Computed values

Q: What does r2SCAN give for a Ga atom (bonded to 4 O; 2.96 Å from the defect) at interstitial H (charge -1; as H on metal; nearest metals Zn at 1.6 Å, Zn at 1.8 Å, Ga at 2.8 Å, Ga at 3.0 Å and In at 3.1 Å) in amorphous InGaZnO4 quenched at 3 K/ps (remark: not checked against measurements; a learned potential made the glass; usually not the lowest form at this charge; without the cell's charged background, about 0.2 eV higher per unit of positive charge; with the core hole its sign may differ)?
A: The ΔEB(Ga 1s, initial state) with respect to the pristine-film Ga average is -0.01 eV and the ΔEB(Ga 1s, initial state) with respect to the same site in the defect-free cell is -0.21 eV.

Q: What does r2SCAN give for an In atom (bonded to 4 O at 2.02 to 2.15 Å) in amorphous In2O3 (pristine structure from quench run 2) (remark: such values missed their lab check, which had only other elements; a learned potential made the glass)?
A: The QCC C_Q for In-115 is 192 MHz and the ηQ is 0.76.

Q: What does r²SCAN+rVV10 give for an amorphous HfO2 surface with a starting OH density of 6.7 nm⁻², of which 3.3 nm⁻² has been replaced by chlorine (1.20 nm² slab cell) (remark: a rebuilt layer, which a real surface needn't reach; one patch of a glass that a learned potential made)?
A: The mean QTAIM (Bader) atomic charge in the starting surface, surface Hf subsequently bonded to 1 added Cl is 2.71 e, the mean QTAIM (Bader) atomic charge of surface Hf in the modified surface, 1 added Cl attached is 2.68 e, the pre-modification average Hf–O back-bond distance (bonds that remain unbroken) at surface Hf sites that bind 1 added Cl is 2.148 Å and the mean bond distance from surface Hf carrying 1 added Cl to its back-bonded O neighbors, intact bonds, after modification is 2.164 Å.

Task: estimate the B3LYP-D4/C-PCM with no outer waters result for [Mg(HO2)(OH)(H2O)3] in water (trigonal bipyramidal, singlet, ligand bound by 1 O, protonated at O; ligand, in any protonation state: peroxide).
Answer: distance between magnesium and the coordinating oxygen of the ligand 2.002 Å, Mg–O(hydroxide) bond distance 1.932 Å, shortest Mg–O(water) distance 2.071 Å and largest Mg–Ow bond distance 2.121 Å

Task: estimate the HISS result for V_O near the m-HfO2(001)/a-SiO2 interface (6.2 Å into the amorphous SiO2 from interface 2, at a site bonded to 2 Si, Fermi level at the VBM of monoclinic HfO2, against O2 molecules) (remark: one site in one model; includes a wider rearrangement of the stack; not checked against measurements).
Answer: defect formation energy E_f for q = +1 3.13 eV

Q: What does rev-vdW-DF2 give for CO-precovered Mo(110) (9.1 CO per nm²) with adsorbed Mo(CO)6 (slab cell with a surface area of 1.75 nm²) (remark: this method missed its lab check on clean surfaces)?
A: The chemisorption or physisorption energy (negative if bound) is -2.56 eV and the E_ads − E_ads(clean surface), positive if weaker is 2.12 eV.

Task: estimate the PBE0-D3(BJ) result for the gas-phase reaction SiH2(NMe2)2 + H2O → SiH2(NMe2)(OH) + HNMe2 (remark: not checked against measurements).
Answer: enthalpy change of the reaction at 298 K -32.9 kJ mol⁻¹ and ΔrS(298 K, 1 bar) 28 J/(mol K)

Task: estimate the r2SCAN result for a Ga atom (bonded to 4 O; 3.23 Å from the defect) at an O vacancy holding two H (charge +2; as one H on metal and a hydroxyl; the missing O was bonded to 3 Ga; nearest metals Ga at 1.8 Å, Ga at 1.9 Å, Ga at 2.4 Å, Ga at 3.1 Å and Ga at 3.5 Å) in amorphous Ga2O3 (remark: not checked against measurements; a learned potential made the glass; without the cell's charged background, about 0.2 eV higher per unit of positive charge; with the core hole its sign may differ).
Answer: ΔEB(Ga 1s, initial state) with respect to the pristine-film Ga average 0.00 eV and ΔEB(Ga 1s, initial state) with respect to the same site in the defect-free cell 0.04 eV

Q: What does HSE06 give for near-interfacial V_O in an amorphous SiO2/InGaZnO4 bilayer, both layers amorphous (0.7 Å into the amorphous InGaZnO4 from interface 2, total charge +1, reaction: H in the O vacancy → the vacancy + H on a nearby anion) (remark: one path at one site in one model; the reactants have a lower arrangement; the products have a lower arrangement; not checked against measurements)?
A: The energy of the final state relative to the initial state is 0.33 eV.

Q: What does r²SCAN + a Boltzmann size-effect model give for the vanadium boride V3B4 (Immm, orthorhombic) (single-crystalline, (001) top surface, in-plane current with I ⟂ [100], specularity parameter p = 0 at all surfaces) (remark: not checked against measurements; its bulk resistivity comes from a calculation that missed its lab check)?
A: The 295 K resistivity of a square nanowire, 5 nm × 5 nm cross-section is 32.3 μΩ-cm, the 295 K resistivity of a square nanowire, 10 nm × 10 nm cross-section is 21.7 μΩ-cm and the 295 K resistivity of a square nanowire, 20 nm × 20 nm cross-section is 16.2 μΩ-cm.

Task: estimate the LC-ωPBE-D3(BJ)/SMD//B3LYP-D4 result for the aqueous cleavage of the Ge-Ge bond of GeH(SiH3)2-GeH3 (a cluster model of SiGe) by HF2⁻ (3 further explicit waters, etchant at 1 mol/L, direct path with no adduct) (remark: this method missed its lab check; the change with temperature is unreliable; ωB97M-V's barriers for Ge and SiGe are far above those from measured etch rates).
Answer: log10(k_Eyring/s⁻¹) per bond at 80 °C with 1 mol/L etchant -15.4

Task: estimate the RPBE//rev-vdW-DF2 result for the reaction AlF* + H* → Al* + HF* on W(110) (remark: the top lies below the separated reactants or products).
Answer: activation barrier from reactants adsorbed at infinite separation 2.46 eV

Q: What does ωB97X-D3(BJ) give for gaseous CoOBr (name: bromooxocobalt)?
A: The net atomic charge of cobalt in the Hirshfeld scheme is 0.54 e, the net atomic charge of oxygen in the Hirshfeld scheme is -0.29 e, the net atomic charge of bromine in the Hirshfeld scheme is -0.25 e, the Co Hirshfeld spin population is 2.89, the O Hirshfeld spin population is 1.01 and the Br Hirshfeld spin population is 0.11.

Task: estimate the transition-state theory on optB88-vdW//r²SCAN+rVV10 result for the reaction [C4H10O3P]H* + HfCl4 → [C4H10O3P]HfCl3* + HCl at a full inhibitor layer of butylphosphonic acid (bound by BuPO3H2 + OH* → PC4H10O3* + H2O; 3.4 per nm²), less one molecule per cell, on amorphous TiO2 with 4.1 OH per nm² (1.46 nm² cell, gas at 10 Pa) (remark: not checked against measurements; an unconfirmed saddle; one patch of a glass that a learned potential made; the reference layer relaxed to a lower form; the separated products may be too high; with estimated vibrations).
Answer: log10 of the net turnover frequency in s⁻¹ at 150 °C, neglecting competing reactions 4.1, log10 of the net turnover frequency in s⁻¹ at 250 °C, neglecting competing reactions 4.1 and log10 of the net turnover frequency in s⁻¹ at 350 °C, neglecting competing reactions 4.1

Task: estimate the r²SCAN-D4//ωB97X-D3(BJ) result for gaseous PH2I (name: iodophosphine) (remark: this method's mean absolute error is over its lab check's limit).
Answer: ionization energy without geometry relaxation 9.17 eV

Task: estimate the HSE06 result for a substitutional nitrogen impurity (N_O) in amorphous In-Ga-Zn-O of composition In:Ga:Zn = 10:1:1 (O site with In nearest neighbors at 2.15, 2.15, 2.21 and 2.21 Å before doping, EC − EF = 0, energies referred to ½N2 and ½O2) (remark: a learned potential made the glass; not checked against measurements, and a related check on crystals missed; one site in one model).
Answer: E^f (q = +1) 5.91 eV and E^f (q = -1) 3.92 eV

Task: estimate the scalar-relativistic r²SCAN result for a free pair of neutral krypton and osmium atoms (head-on impact, CM-frame energies, lowest electronic state obtained) (remark: not checked against measurements; lacks spin-orbit coupling, which matters here).
Answer: distance of closest approach at 1 eV 2.304 Å, distance of closest approach at 3 eV 2.029 Å, distance of closest approach at 10 eV 1.723 Å, distance of closest approach at 30 eV 1.461 Å and distance of closest approach at 100 eV 1.180 Å

Task: estimate the r²SCAN with semicore states result for an O atom (bonded to 2 In, 1 Ga and 1 Zn at 2.04 to 2.11 Å) in a-In–Ga–Zn–O with cation ratio In:Ga:Zn = 2:1:1 (pristine structure from quench run 3) (remark: such values missed their lab check; a learned potential made the glass).
Answer: C_Q (e²qQ/h) of ¹⁷O 3.15 MHz

Task: estimate the ωB97M-V/SMD//B3LYP-D4 result for the intermediate in the aqueous cleavage of the Si-Ge bond of Si(SiH3)2(OH)-GeH3 (a cluster model of SiGe) by water (3 further explicit waters, in pure water, direct path with no adduct; at this point: with the bond broken and a new group on the center).
Answer: net atomic charge of the silicon centre from intrinsic atomic orbitals 1.02 e and q_IAO(leaving Ge) -0.34 e

Q: What does r²SCAN + Kubo-Greenwood on PBEsol geometries give for randomly placed Cu vacancies in CuAl intermetallic (C2/m, monoclinic) (24% of Cu sites, equivalent to 12.0 per 100 total lattice sites, no thermal vibrations, isotropic average) (remark: not checked against measurements)?
A: The residual electrical resistivity is 26.6 μΩ-cm and the residual electrical resistivity normalized by defect concentration is 2.2 μΩ cm per % of sites.

Task: estimate the r²SCAN+rVV10 result for atomic F adsorbed on Si(111), with one F on each top Si atom (adsorbate surface density 0.87 × 10¹⁸ m⁻²) (remark: an idealized termination; a bond of the surface opens).
Answer: shortest F-Si bond length between adsorbate and surface 1.61 Å

Task: estimate the harmonic transition-state theory on optB88-vdW//rev-vdW-DF2 result for H loss from hfac* to give CF3C(O)CC(CF3)O* and H* on the (111) surface of copper (hfac: hexafluoroacetylacetonate) (remark: the same calculation in rev-vdW-DF2 missed its lab check on barriers).
Answer: log10(kf/s⁻¹) at 200 °C 0.6, log10(kf/s⁻¹) at 300 °C 2.6, log10(kf/s⁻¹) at 400 °C 4.1 and log10 of the reverse reaction rate per site in s⁻¹ at unit coverages and 300 °C 6.5

Task: estimate the rev-vdW-DF2//PBE0-D3(BJ) result for the gas-phase reaction Al(CH3)ClF → AlCl + CH3F (remark: not checked against measurements).
Answer: molar reaction enthalpy at 298 K 320.6 kJ mol⁻¹

Q: What does optB88-vdW//r²SCAN+rVV10 give for the reaction O-H* + MoCl5 → O-MoCl4* + HCl at a full inhibitor layer of methanesulfonic acid (bound by MeSO3H + OH* → CH3SO3* + H2O; 3.4 per nm²) on a-SiO2 with a surface OH coverage of 4.1 per nm² (in-plane cell area 1.45 nm²) (remark: not checked against measurements; a higher saddle may lie on the way; one patch of a glass that a learned potential made; the slab has a lower form)?
A: The transition-state energy relative to the separated reactants is 1.73 eV, the Ea from the adsorbed state is 2.55 eV and the shift of the transition-state energy by the inhibitor, inhibited less uninhibited surface, each at its best site is 2.35 eV.

Q: What does B3LYP-D4/C-PCM give for the second intermediate in the aqueous cleavage of the Si-O bond of Si(OH)F2-OSiH3 (a cluster model of SiO2) by water (3 further explicit waters, in pure water, associative path; at this point: adduct)?
A: The Si(central)–O(leaving) bond length is 1.659 Å.

Task: estimate the PBEsol result for a Hf-for-C substitution (Hf_C) in 3C-SiC (charge state +2, Hf relaxed off-center, resembling an interstitial–vacancy pair) (remark: from a small supercell, whose images affect the defect strongly).
Answer: on-site force constant of Hf along the softest direction 25.9 eV/Å², on-site force constant of Hf along the intermediate principal axis 37.1 eV/Å² and on-site IFC of Hf (stiffest axis) 37.1 eV/Å²

Q: What does PBE0-D3(BJ)//ωB97X-D3(BJ) give for the ionizing electron–GaH3(CO) collision producing GaH3 + CO⁺ + 2e in the gas phase (remark: not checked against measurements)?
A: The Eth (thermochemical, 0 K) is 14.34 eV.

Q: What does PBEsol give for polar orthorhombic (Pca21) Hf0.5Zr0.5O2 with Si on 6.25% of the cation sites ((111) film at 0% biaxial strain, one quasi-random Hf15Zr15Si2O64 cell, single domain, axis 1 the long one and 3 along the polarization as counted from fluorite) (remark: not checked against measurements)?
A: The second-order elastic constant C44 is 74 GPa, the second-order elastic constant C55 is 31 GPa and the second-order elastic constant C66 is 92 GPa.

Task: estimate the PBEsol result for Ti2AlN MAX phase.
Answer: lattice parameter along the a axis 2.9641 Å and cell length c 13.5338 Å
Measurements on it find a = 2.989, c = 13.614 Å (powder).

Task: estimate the r²SCAN-D4//ωB97X-D3(BJ) result for Cl atom elimination from IrHCl2 upon gas-phase electron capture to leave the IrHCl⁻ anion (remark: not checked against measurements).
Answer: Eth (thermochemical, 0 K) 1.45 eV

Task: estimate the HSE06-D3//r²SCAN+rVV10 result for HfCl4 on an isolated monolayer of WSe2 (intact molecule, surface coverage 0.66 nm^-2) (remark: not checked against measurements).
Answer: E_slab+ads − E_slab − E_ads,free -0.83 eV

Task: estimate the harmonic transition-state theory on RPBE//rev-vdW-DF2 result for the dissociation of adsorbed CH2CHCHCH2 into adsorbed CH2CHCCH2 and H on Ir(111).
Answer: log10(kf/s⁻¹) at 200 °C 10.6, log10(kf/s⁻¹) at 300 °C 11.1, log10(kf/s⁻¹) at 400 °C 11.4, log10 of the reverse reaction rate per site in s⁻¹ at unit coverages and 300 °C 7.4 and log10 of the fraction of gas-phase collisions with the surface that lead to reaction at 300 °C -0.1